{"compound": "Ga5AlAs6", "space_group": "Pmm2", "method": "GGA-PBEsol", "unit-cell parameter a [Å]": 4.008, "length of lattice vector b [Å]": 12.02, "unit-cell edge length c [Å]": 5.665, "ρ [g/cm^3]": 5.019, "average nearest-neighbor distance [Å]": 2.452}
{"compound": "cesium silver antimony bromide double perovskite", "system": "biaxial ε∥ = -3%, (001) plane", "method": "GGA-PBEsol", "E_strained − E_unstrained [meV atom⁻¹]": 12.06, "mean in-plane stress σ∥ (positive = tensile) [GPa]": -2.038}
{"compound": "tetragonal Mn4SeTe3", "space_group": "P4mm", "method": "r²SCAN+rVV10", "largest on-site spin moment [μB]": 4.018}
{"compound": "trigonal Zn2CdMgS4", "space_group": "P3m1", "system": "uniaxial [0001] strain of -2%", "method": "GGA-PBE", "me* [mₑ]": 0.18}
{"compound": "hexagonal In6Ni4Rb", "space_group": "P-6m2", "method": "SevenNet-l3i5 (machine-learned potential)", "lowest zone-centre optic mode frequency (negative when imaginary) [cm^-1]": 45.28}
{"compound": "orthorhombic barium titanium sulfide", "space_group": "Amm2", "method": "LDA", "heat of formation [eV/atom]": -1.83}
{"compound": "rhombohedral sodium bismuth sulfide", "space_group": "R-3m", "system": "biaxial ε∥ = +0.8%, (0001) plane", "method": "LDA", "me* [mₑ]": 0.22}
{"compound": "ZnGeO3", "space_group": "Cm", "method": "GGA-PBEsol", "remark": "doubtful: it includes the strain energy of another functional's geometry", "heat of formation [eV/atom]": -1.42}
{"compound": "orthorhombic zirconium titanate", "space_group": "Pmc2_1", "method": "rigid-ion Morse (force field)", "mean atomic volume [Å^3/atom]": 19.0}
{"compound": "Sn2Pb2I7Br", "system": "2D slab, biaxial in-plane strain ε = +2%", "method": "r²SCAN", "remark": "doubtful", "ionization potential [eV]": 6.36}
{"compound": "hexagonal indium monotelluride", "space_group": "P6_3/mmc", "method": "PET-MAD-S 1.6+D3(BJ) (machine-learned potential)", "mean atomic volume [Å^3/atom]": 35.4, "experiment": "InTe (Fm-3m): volume = 29.22 Å³/atom (diffraction)"}
{"compound": "trigonal indium sulphide", "space_group": "P-3m1", "method": "PBE+D3(BJ)", "remark": "doubtful", "average ε∞": 7.972, "long-wavelength index of refraction (isotropic average)": 2.823, "experiment": "In2S3 (β, I41/amd): electronic permittivity = 6.5 (300 K, n-type); In2S3 (γ, P-3m1): refractive index = 3.06 (300 K, As-doped)"}